Computed values

LDA predicts that NbS4W in P-6m2, No. 187 (+3% (0001) biaxial strain) has a DOS within ~0.2 eV of EF of 0.445 states/eV per atom.
In experiments on Mn2P (P-62m), the volume is 12.26 Å³/atom (diffraction). revTPSS predicts that Mn2P in P-62m (no spin) has a mean atomic volume of 10.7 Å3/atom.